## Pb5Ge2Si3 in R3m
LAK results
D(E) averaged from about 0.2 eV below to about 0.2 eV above EF: 0.421 states/eV per atom

## LuLaC2 in R-3m, on the lattice of LuLaO2
DFT-PBEsol results
D(E) averaged from about 0.2 eV below to about 0.2 eV above EF: 1.209 states/eV per atom
free-carrier plasma energy averaged over all directions: 4.727 eV
Drude ħω_p (ab-plane component): 4.681 eV
bare c-axis plasma frequency ωp,c: 4.818 eV
direction-averaged resistivity scaling figure of merit (ρ0λ): 8.112 10⁻¹⁶ Ω m²
basal-plane ρλ: 8.616 10⁻¹⁶ Ω m²

## In2Cu2Pd2TiZr in P-4m2
DFT-PBEsol results
D(E) averaged from about 0.2 eV below to about 0.2 eV above EF: 0.466 states/eV per atom
GH: 40.18 GPa
Hill-averaged Young's modulus: 110.5 GPa
elastic stiffness constant C11: 231.3 GPa
elastic stiffness constant C12: 72.38 GPa
elastic stiffness constant C13: 138.1 GPa

## A15 triniobium germanide, +1.5% uniaxial strain parallel to [001]
DFT-PBEsol results
D(E) averaged from about 0.2 eV below to about 0.2 eV above EF: 1.257 states/eV per atom
tension-positive uniaxial stress: 1.968 GPa

## SnCo2Sc in Fm-3m, +3% (001) biaxial strain, out-of-plane dimension fixed
DFT-PBEsol results
D(E) averaged from about 0.2 eV below to about 0.2 eV above EF: 0.422 states/eV per atom
average Fermi velocity: 3.921 10⁵ m/s
spin polarization near the Fermi level: 72.16 %
max. atomic spin moment ms: 0.660 Bohr magnetons
ΔE vs. the undeformed cell: 26.61 meV/atom
direction-averaged in-plane stress σip (positive for tension): 9.211 GPa
expt.: unstrained SnCo2Sc (Fm-3m): ordered moment = 0.55 μB (for Co, magnetization at 5 K)

## GaAg2Y2 in Cmmm
DFT-PBEsol results
D(E) averaged from about 0.2 eV below to about 0.2 eV above EF: 0.714 states/eV per atom
GH: 26.37 GPa
Hill-averaged Young's modulus: 70.62 GPa
VRH Poisson's ratio: 0.339
aggregate compressional wave velocity VP: 3.887 km/s
transverse acoustic velocity vT in polycrystalline form: 1.919 km/s

## ZnAg3La4 in P4/mmm, under an applied pressure of 8 GPa
DFT-r2SCAN results
D(E) averaged from about 0.2 eV below to about 0.2 eV above EF: 0.873 states/eV per atom

## IrCo3Al4 in P4/mmm
DFT-HSE06 results
D(E) averaged from about 0.2 eV below to about 0.2 eV above EF: 0.233 states/eV per atom
GH: 147.5 GPa
Hill-averaged Young's modulus: 360.6 GPa
elastic stiffness constant C11: 391.8 GPa
elastic stiffness constant C12: 134.1 GPa
elastic stiffness constant C13: 122.4 GPa

## MoNb3O6 in R3
LDA+U results
D(E) averaged from about 0.2 eV below to about 0.2 eV above EF: 0.617 states/eV per atom

## WRuCu2 in Amm2
DFT-r2SCAN results
D(E) averaged from about 0.2 eV below to about 0.2 eV above EF: 0.645 states/eV per atom

## W2ScB6 in P6/mmm
r²SCAN-L results
remark: doubtful
D(E) averaged from about 0.2 eV below to about 0.2 eV above EF: 0.393 states/eV per atom

## PrNiB2 in Amm2
DFT-PBEsol results
remark: not the ground state
D(E) averaged from about 0.2 eV below to about 0.2 eV above EF: 2.189 states/eV per atom
average Fermi velocity: 0.642 10⁵ m/s
spin polarization near the Fermi level: 63.94 %
max. atomic spin moment ms: 1.666 Bohr magnetons

## Ga3RuMg2 in R-3m
DFT-HSE06 results
D(E) averaged from about 0.2 eV below to about 0.2 eV above EF: 0.280 states/eV per atom
GH: 63.63 GPa
Hill-averaged Young's modulus: 158.2 GPa
elastic stiffness constant C11: 160.1 GPa
elastic stiffness constant C12: 56.02 GPa
elastic stiffness constant C13: 66.35 GPa

## In2ZnTi in P4/mmm
HISS results
D(E) averaged from about 0.2 eV below to about 0.2 eV above EF: 0.253 states/eV per atom
average Fermi velocity: 7.683 10⁵ m/s

## Heusler GaNi2Ti
DFT-r2SCAN results
D(E) averaged from about 0.2 eV below to about 0.2 eV above EF: 0.795 states/eV per atom
average Fermi velocity: 2.904 10⁵ m/s
free-carrier plasma energy averaged over all directions: 3.989 eV
direction-averaged resistivity scaling figure of merit (ρ0λ): 9.747 10⁻¹⁶ Ω m²

## ZrTiZn in P4/mmm
DFT-HSE06 results
D(E) averaged from about 0.2 eV below to about 0.2 eV above EF: 0.698 states/eV per atom
GH: 56.33 GPa
Hill-averaged Young's modulus: 144.5 GPa
elastic stiffness constant C11: 178.9 GPa
elastic stiffness constant C12: 56.79 GPa
elastic stiffness constant C13: 96.05 GPa